## tetragonal Cu2HgSiSe4 in I-42m, tetragonal
r2SCAN meta-GGA results
volume: 22.5 Å³/atom

## cubic LuF3 in Pm-3m, cubic, initialized in Pm-3m symmetry
GGA-PBEsol results
mean electronic relative permittivity: 2.036
long-wavelength refractive index (mean over directions): 1.427
birefringence (extraordinary less ordinary index): 0.000
measured: LuF3 (Pnma): electronic permittivity = 2.367 (along b, 295 K, polarized infrared reflectance), refractive index = 1.525 (at 589 nm, only one index listed)

## tetragonal TiNb2Mn3 in P4/mmm, tetragonal, +0.5% uniaxial deformation along [100]
SevenNet-l3i5 (machine-learned potential) results
remark: without LO-TO splitting
top optical phonon: 293 cm-1

## L21 TiCo2Si
MS2 results
density of states within about 0.2 eV of the Fermi level: 0.222 states/eV per atom
mean Fermi velocity: 4.205 10⁵ m/s
spin polarisation near the Fermi level: 100 %
largest spin moment on one atom: 1.104 μB

## L21 TaFe2Al, +0.8% (110) biaxial strain
mBEEF results
energy relative to the unstrained cell: 2.368 meV/atom
mean in-plane stress, positive in tension: 4.027 GPa

## NaLiCdTiO4 in I-4
r2SCAN+D3(BJ) results
volume: 13.1 Å³/atom

## cubic LaYAgZn in F-43m, cubic
HSE06 hybrid DFT results
bulk modulus: 56 GPa

## trigonal ordered Mg2Si0.5Ge0.5O4 in P3m1, trigonal
DFT-LDA results
mean electronic relative permittivity: 2.982
long-wavelength refractive index (mean over directions): 1.727
birefringence (extraordinary less ordinary index): 0.044

## cubic TaNiCuAl in F-43m, cubic
mBEEF results
volume: 13.2 Å³/atom

## trigonal Hf5ZrO3 in P31m, trigonal
vdW-DF results
volume: 16.1 Å³/atom

## trigonal Sr3Ag2Sn2P4 in P-3m1, trigonal
AM05 results
volume: 24.1 Å³/atom

## rhombohedral SrGeTe2 in R-3m, rhombohedral
HSE06 hybrid DFT results
computed smallest direct gap: 2.165 eV
hole mass (harmonic mean over directions): 0.546 m_e

## tetragonal La2Pd2PSbO2 in P4mm, tetragonal
HSE06 hybrid DFT results
density of states within about 0.2 eV of the Fermi level: 0.321 states/eV per atom

## orthorhombic ordered Cs0.5Rb0.5Li2As0.5P0.5 in Pmm2, orthorhombic
GGA-PBEsol results
transverse speed of sound in a polycrystal: 2.042 km/s
elastic Debye temperature: 231.9 K

## Ta3W2Ni in P4/mmm
GGA-PBEsol results
remark: without LO-TO splitting
top optical phonon: 194 cm-1

## ZnCdBr4 in P2221
r2SCAN meta-GGA results
remark: without LO-TO splitting
top optical phonon: 220 cm-1

## hexagonal Zr4GaC2S in P-6m2, hexagonal
GGA-PBEsol results
density of states within about 0.2 eV of the Fermi level: 0.279 states/eV per atom
shear modulus (Hill average): 109.7 GPa
Young's modulus (Hill average): 265.9 GPa
elastic constant C11: 301.2 GPa
elastic constant C12: 77.29 GPa
elastic constant C13: 89.57 GPa

## YScInN3 in P3m1, -2.25% biaxial strain in the (10-10) plane
PET-MAD-S 1.6 (machine-learned potential) results
mean lattice thermal conductivity at 300 K: 11.46 W/(m K)
lattice thermal conductivity across the c axis at 300 K: 12.12 W/(m K)
lattice thermal conductivity along the c axis at 300 K: 10.15 W/(m K)
mean lattice thermal conductivity at 300 K with a single isotope of each element: 11.47 W/(m K)

## RhZnCu4 in F-43m
HSE06 hybrid DFT results
volume: 12.8 Å³/atom

## rutile GeO2, +2% uniaxial deformation along [110]
r2SCAN+D3(BJ) results
remark: without LO-TO splitting
top optical phonon: 846 cm-1
measured: unstrained GeO2 (rutile-type, P42/mnm): highest zone-centre phonon = 873 cm⁻¹ (300 K, micro-Raman spectroscopy)

## SrCuZnGa2 in I-4m2
GAM results
density of states within about 0.2 eV of the Fermi level: 0.492 states/eV per atom

## tetragonal YLuO2H2 in P-4m2, tetragonal
GGA-PBEsol results
lowest optical phonon at the zone centre (negative if imaginary): 90.06 cm⁻¹
mean electronic relative permittivity: 5.022
long-wavelength refractive index (mean over directions): 2.241
birefringence (extraordinary less ordinary index): 0.000

## rhombohedral MgGeO3 in R32, rhombohedral, using the MgSiO3 cell parameters
GW (G₀W₀@r2SCAN) results
computed band gap: 7.06 eV
measured: unstrained MgGeO3 (Pbca): optical gap = 5.68 eV (polycrystal, 295 K, diffuse reflectance)

## Zn6SeSTe4 in I222, -2.4% biaxial strain in the (010) plane
GGA-PBEsol results
volume: 22.3 Å³/atom

## tetragonal In2AlPSb2 in I-4m2, tetragonal
r2SCAN meta-GGA results
density: 4.907 g/cm³
mean distance to the nearest neighbour: 2.638 Å
lattice constant a: 4.387 Å
lattice constant c: 18.67 Å
mean distance from the P site to its 4 nearest neighbours: 2.607 Å

## Mn2PtGe in P4/mmm
AM05 results
volume: 13.2 Å³/atom

## hexagonal ordered Si0.5Ge0.5 in P63/mmc, hexagonal
vdW-DF-cx results
volume: 18.3 Å³/atom

## orthorhombic NbVFe in Imma, orthorhombic
HSEsol results
volume: 13.2 Å³/atom

## tetragonal Al3NAs2 in I-4m2, tetragonal, +1.5% (001) biaxial strain
revM11 results
computed smallest direct gap: 5.883 eV

## Ti2WAl3 in Cmmm
HSE06 hybrid DFT results
elastic Debye temperature: 431.9 K

## cubic IrPSe in P213, cubic
HSEsol+SOC results
bulk modulus: 208 GPa

## tetragonal Sc2VMoGa2 in P-4m2, tetragonal
r2SCAN meta-GGA results
remark: doubtful
largest spin moment on one atom: 0.243 μB